CdHg2Te3 [Cm, No. 8] by Stillinger-Weber (force field) => Hill shear modulus 16.15 GPa, isotropic Young's modulus in the Voigt–Reuss–Hill (VRH) scheme 42.99 GPa
Nb2HfSi6 [C222, No. 21] by PET-OMat-S (machine-learned potential) => Hill shear modulus 115.7 GPa, isotropic Young's modulus in the Voigt–Reuss–Hill (VRH) scheme 279.9 GPa
cubic BaZrO3 [Pm-3m] by SevenNet-l3i5 (machine-learned potential) => Hill shear modulus 88.45 GPa, isotropic Young's modulus in the Voigt–Reuss–Hill (VRH) scheme 221.4 GPa, c11 289.5 GPa, c12 78.37 GPa, c44 78.56 GPa, Poisson's ratio (Voigt–Reuss–Hill average) 0.252 [experiment: shear modulus 97.2 GPa (polycrystal, 96% dense, 298 K), Young's modulus 243 GPa, Poisson's ratio 0.31]
ZrOSe [P4/nmm, No. 129] by r2SCAN => Hill shear modulus 80.37 GPa, isotropic Young's modulus in the Voigt–Reuss–Hill (VRH) scheme 204.8 GPa, c11 263.6 GPa, c12 133.2 GPa, c13 103.9 GPa
Sn4S5Se3 [P3m1] by PET-OMat-S+D3(BJ) (machine-learned potential) => Hill shear modulus 21.20 GPa, isotropic Young's modulus in the Voigt–Reuss–Hill (VRH) scheme 52.98 GPa, c11 112.7 GPa, c12 31.40 GPa, c13 13.72 GPa, c33 33.64 GPa
FeScO3 [R32, No. 155] by rigid-ion Morse (force field) (remark: not the ground state) => Hill shear modulus 103.1 GPa, isotropic Young's modulus in the Voigt–Reuss–Hill (VRH) scheme 267.6 GPa, c11 360.6 GPa, c12 162.3 GPa, c13 156.3 GPa, c33 322.8 GPa
Sc2InAlO6 [R3] by r2SCAN => Hill shear modulus 87.84 GPa, isotropic Young's modulus in the Voigt–Reuss–Hill (VRH) scheme 229.4 GPa, c11 343.2 GPa, c12 168.1 GPa, c13 121.9 GPa
Sr3HfSn2O9 [P4/mmm, No. 123] by SevenNet-0 (machine-learned potential) => Hill shear modulus 84.46 GPa, isotropic Young's modulus in the Voigt–Reuss–Hill (VRH) scheme 212.7 GPa, c11 284.9 GPa, c12 74.97 GPa, c13 79.57 GPa, c33 284.9 GPa
InGa2As3 [Imm2], at 1 GPa by PET-MAD-S 1.6 (machine-learned potential) => Hill shear modulus 35.17 GPa, isotropic Young's modulus in the Voigt–Reuss–Hill (VRH) scheme 89.10 GPa, Poisson's ratio (Voigt–Reuss–Hill average) 0.267, aggregate compressional wave velocity VP 4.494 km s⁻¹, aggregate shear-wave velocity VS 2.534 km s⁻¹, ΘD (elastic) 290.1 K
Mn2Fe2CoNi3 [P4mm] by MEAM (force field) => Hill shear modulus 63.53 GPa, isotropic Young's modulus in the Voigt–Reuss–Hill (VRH) scheme 170.1 GPa, c11 306.3 GPa, c12 83.44 GPa, c13 133.5 GPa, c33 264.2 GPa
In2GaP3 [P3m1, No. 156], on the lattice of In2GaAs3 by PET-OMat-S (machine-learned potential) => Hill shear modulus 30.90 GPa, isotropic Young's modulus in the Voigt–Reuss–Hill (VRH) scheme 70.54 GPa, c11 76.14 GPa, c12 13.75 GPa, c13 7.12 GPa, c33 86.78 GPa
Pb3SSeTe [P3m1, No. 156] by r2SCAN+rVV10 => Hill shear modulus 29.65 GPa, isotropic Young's modulus in the Voigt–Reuss–Hill (VRH) scheme 74.85 GPa, c11 90.41 GPa, c12 27.52 GPa, c13 40.57 GPa
r-BN [R3m, No. 160] by LDA => Hill shear modulus 102.7 GPa, isotropic Young's modulus in the Voigt–Reuss–Hill (VRH) scheme 251.4 GPa, c11 944.4 GPa, c12 232.3 GPa, c13 -3.03 GPa [experiment: BN (zincblende, F-43m): shear modulus 410 GPa (ceramic, resonance ultrasound spectroscopy with micromechanics correction); BN (α, P63/mmc): Young's modulus 33.73 GPa (ceramic, 298 K, hot-pressed, perpendicular to pressing direction)]
BaSrZr2O6 [Pmm2] by rigid-ion Morse (force field) (remark: doubtful) => Hill shear modulus 101.7 GPa, isotropic Young's modulus in the Voigt–Reuss–Hill (VRH) scheme 257.0 GPa, c11 387.0 GPa, c12 78.60 GPa, c13 77.22 GPa, c33 387.9 GPa
diamond-cubic Ge [Fd-3m, No. 227] by PBEsol => Hill shear modulus 43.84 GPa, isotropic Young's modulus in the Voigt–Reuss–Hill (VRH) scheme 108.2 GPa, c11 109.4 GPa, c44 54.93 GPa, aggregate shear-wave velocity VS 2.923 km s⁻¹, ΘD (elastic) 336.6 K [experiment: shear modulus 54.5 GPa (isotropic aggregate from single-crystal elastic constants), Young's modulus 132 GPa, C11 128.5 GPa (cubic, 298 K), C44 67.1 GPa (at room temperature, by ultrasonic waves, on a single crystal), transverse speed of sound 3.2 km/s (cubic), Debye temperature 374 K (compiled low-temperature limit)]
Ag6InSn [P4/mmm] by PET-OMAD-S (machine-learned potential) => Hill shear modulus 20.97 GPa, isotropic Young's modulus in the Voigt–Reuss–Hill (VRH) scheme 58.94 GPa, c11 120.1 GPa, c12 95.00 GPa, c13 96.12 GPa, c33 120.0 GPa
NaCdP [P63mc, No. 186] by PBE+D3(BJ) => Hill shear modulus 17.19 GPa, isotropic Young's modulus in the Voigt–Reuss–Hill (VRH) scheme 43.81 GPa, c11 98.00 GPa, c12 41.22 GPa, c13 6.55 GPa
CoNiSi [F-43m] by SevenNet-l3i5 (machine-learned potential) => Hill shear modulus 12.94 GPa, isotropic Young's modulus in the Voigt–Reuss–Hill (VRH) scheme 37.91 GPa, c11 190.6 GPa, c12 170.9 GPa, c44 15.58 GPa
InBAsSb [R3m] by PBE (remark: doubtful) => Hill shear modulus 36.04 GPa, isotropic Young's modulus in the Voigt–Reuss–Hill (VRH) scheme 90.46 GPa, c11 104.9 GPa, c12 38.26 GPa, c13 30.12 GPa, c33 151.9 GPa
IrNi3Si4 [Cc, No. 9] by GFN1-xTB (tight binding) => Hill shear modulus 43.05 GPa, isotropic Young's modulus in the Voigt–Reuss–Hill (VRH) scheme 114.0 GPa, Poisson's ratio (Voigt–Reuss–Hill average) 0.325, aggregate compressional wave velocity VP 4.864 km s⁻¹, aggregate shear-wave velocity VS 2.478 km s⁻¹, ΘD (elastic) 341.1 K
Ca2AuGe [Amm2, No. 38] by PET-OMat-S (machine-learned potential) => Hill shear modulus 23.94 GPa, isotropic Young's modulus in the Voigt–Reuss–Hill (VRH) scheme 60.79 GPa, Poisson's ratio (Voigt–Reuss–Hill average) 0.270, aggregate compressional wave velocity VP 3.626 km s⁻¹, aggregate shear-wave velocity VS 2.036 km s⁻¹, ΘD (elastic) 230.2 K
hcp Li by PET-MAD-S 1.6 (machine-learned potential) => Hill shear modulus 5.68 GPa, isotropic Young's modulus in the Voigt–Reuss–Hill (VRH) scheme 14.94 GPa, c11 22.88 GPa, c12 14.07 GPa, c13 3.81 GPa, c33 31.22 GPa [experiment: Li (phase not stated): shear modulus 4.24 GPa (83 K), Young's modulus 11.5 GPa (83 K, low reliability)]
In3P2As [Imm2, No. 44] by PBE (remark: doubtful) => Hill shear modulus 28.48 GPa, isotropic Young's modulus in the Voigt–Reuss–Hill (VRH) scheme 72.63 GPa, Poisson's ratio (Voigt–Reuss–Hill average) 0.275, estimated Vickers hardness (empirical correlation) 4.300 GPa, aggregate compressional wave velocity VP 4.369 km s⁻¹, aggregate shear-wave velocity VS 2.433 km s⁻¹
In5Ga3N8 [P-4, No. 81] by PET-OMAD-S (machine-learned potential) => Hill shear modulus 63.24 GPa, isotropic Young's modulus in the Voigt–Reuss–Hill (VRH) scheme 165.9 GPa, c11 199.3 GPa, c12 120.3 GPa, c13 123.0 GPa, c33 190.5 GPa